First-principles data

LDA gives AlSCl [R3m] a calculated E_gap of 3.4 eV.

N12 gives Sr3Pb2O7 (strontium lead oxide) [Cmcm] a calculated E_gap of 1.0 eV.

HSE06 predicts that A15 V3Co (uniaxially strained by -1% along [001]) has a calculated E_gap of 0.0 eV.

HSE06 gives the Fe-Pd-Cu compound FePd2Cu [I4/mmm] (↑↑↓↓ spin order) a calculated E_gap of 0.0 eV.

HSE06 predicts that Li3AgI4 (lithium silver iodide) [Amm2] has a calculated E_gap of 4.0 eV.

HSE06 predicts that the Nb-Ni compound Nb3Ni2 [P6_3/mmc] (constrained to the Nb3Pt2 lattice) has a calculated E_gap of 0.0 eV.

HSE06 gives UO3 [P212121] (+5.4% shear strain between [100] and [010]) a calculated E_gap of 3.8 eV. Experiment gives unstrained UO3 (phase not stated) a band gap of 2.3 eV.

B1WC gives ordered Cs0.75Na0.25Te [Immm] (uniaxial ε_[001] = +1.6%, ε⊥ = 0) a calculated E_gap of 1.2 eV.

HSE06 gives ordered InSb0.5As0.5 [P-6m2] (at 1 gigapascals) a calculated E_gap of 0.0 eV. When InSb0.5As0.5 (alloy, zinc blende, F-43m) is measured, the band gap is 0.11 eV (film, 5 K, magneto-infrared transmission).

r2SCAN0 predicts that In2GaBNP3 [P1] (+2% (010) biaxial strain) has a calculated E_gap of 1.5 eV.

PBEsol gives ZnMn2SnO6 [R3] (spins alternating (0001) planes) (remark: doubtful: the gap is so narrow that the bands may be crossed or inverted) a calculated E_gap of 0.1 eV.

HSE06 predicts that Hg2GeTe4 [I-42m] has a calculated E_gap of 1.2 eV. In the lab, Hg2GeTe4 (I-4) shows a band gap of 0.4 eV (polycrystal, Goldsmid-Sharp estimate from the measured Seebeck maximum).

N12-SX predicts that Ga2InPAs2 [P3m1] (-1.5% biaxial strain in the (0001) plane) has a calculated E_gap of 1.2 eV.

MVS gives TiSCl [C2/m] a calculated E_gap of 0.0 eV.

SCAN+rVV10 predicts that the Ba-Mg-La-Fe compound BaMg2LaFe [P4/mmm] (ordered Pmmm structure) has a calculated E_gap of 0.0 eV.

LDA predicts that half-Heusler NiMnSb [F-43m] has a calculated E_gap of 0.0 eV. In the lab, NiMnSb (F-43m) shows a band gap of 0 eV (C1_b half-Heusler, metallic, no gap).

HSE06+D3(BJ) predicts that CH8N4O4S [P-1] has a calculated E_gap of 7.0 eV.

r2SCAN predicts that trigonal barium disilicide [P-3m1] (-0.75% (11-20) biaxial strain) has a calculated E_gap of 0.0 eV. In experiments on unstrained BaSi2 (orthorhombic), the band gap is 1.3 eV (polycrystal, resistivity vs temperature).

HSEsol predicts that BaPb2Nb2O8 [R3m] has a calculated E_gap of 4.8 eV.

HSEsol predicts that CoAl2SeO8 [Cmmm] (constrained to the CoAl2TeO8 lattice) has a calculated E_gap of 1.6 eV.

HSE06 predicts that LiGaCl4 [I-4] (at 0.5 GPa) has a calculated E_gap of 6.4 eV.

LDA predicts that Zn3SbI3 [Pm] has a calculated E_gap of 0.8 eV.

LAK gives the Fe-Co-Pd-Ni compound FeCoPdNi [P2/m] (+1% (001) biaxial strain) a calculated E_gap of 0.0 eV.

GLLB-SC predicts that chalcopyrite AgGaS2 [I-42d] (+1.6% biaxial strain in the (100) plane) has a calculated E_gap of 2.3 eV. Measurements on unstrained AgGaS2 (I-42d) find a band gap of 2.7 eV (300 K, thermal gap).

PBEsol predicts that BaNbN2O8 [P-3m1] has a calculated E_gap of 0.0 eV.

HSE06 gives SrAuIn2Ge (strontium gold indium germanide) [I4mm] a calculated E_gap of 0.0 eV.

evGW@r2SCAN gives In3Al3As4P2 [Cm] (at 2 GPa) a calculated E_gap of 2.0 eV.

HSE06@PBE predicts that Sr3Ta2O8 [R-3m] (-1% uniaxial strain along [1-100]) (remark: doubtful: the cells may differ in a second way, such as a distortion that only some of them made, so their differences needn't come from the stated change) has a calculated E_gap of 5.7 eV.

DD-r2SCANH predicts that PbGeBr4 [C2] has a calculated E_gap of 3.8 eV.

r2SCAN predicts that NbTaInC (niobium tantalum indium carbide) [P-3m1] (constrained to the NbVInC lattice) has a calculated E_gap of 0.0 eV.

LDA predicts that MgVF5 [C2/c] (on the lattice of MgInF5) has a calculated E_gap of 0.0 eV.

rMS-RPBEl gives InMnVF6 (indium manganese vanadium fluoride) [P312] (uniaxially strained by -2.4% along [11-20]) a calculated E_gap of 1.0 eV.